* AgGaOS [P2<sub>1</sub>/c]: HSE06 calculated E<sub>g</sub> (direct) 1.837 eV, median optical transition energy E<sub>med</sub> 6.821 eV
* Mg<sub>4</sub>ZnCdO<sub>6</sub> [C2], +2% [010] uniaxial strain, lateral dimensions fixed: HSE06 calculated E<sub>g</sub> (direct) 3.905 eV, hole effective mass (harmonic mean over directions) 0.900 m0, E<sub>strain</sub> 3.525 meV atom⁻¹, uniaxial stress (tension positive) 5.809 GPa
* In<sub>2</sub>Ga<sub>3</sub>P<sub>4</sub>As [Cm], -1% [100] uniaxial strain: GGA-PBEsol calculated E<sub>g</sub> (direct) 0.823 eV
* CBrAs [R3m]: r²SCANh calculated E<sub>g</sub> (direct) 4.016 eV
* scheelite-type NaO<sub>4</sub>I: HSE06@PBE calculated E<sub>g</sub> (direct) 3.974 eV
* ZnIn<sub>2</sub>S<sub>4</sub> (indium zinc sulfide) [P6<sub>3</sub>mc]: HSE06@PBE calculated E<sub>g</sub> (direct) 1.239 eV [lab value: band gap 2.46 eV (powder, diffuse reflectance)]
* ordered Cd<sub>0.125</sub>Zn<sub>0.875</sub>O [P3m1], (11-20) in-plane biaxial strain of +2%, no out-of-plane cell relaxation: GGA-PBEsol (remark: doubtful: the gap is so narrow that the bands may be crossed or inverted) calculated E<sub>g</sub> (direct) 0.139 eV
* BiOF (bismuth oxide fluoride) [R-3m], [1-100]–[0001] shear strain: +4.5%: r²SCAN+D3(BJ) calculated E<sub>g</sub> (direct) 3.628 eV [lab value: unstrained BiOF (P4/nmm): band gap 3.64 eV (optical gap)]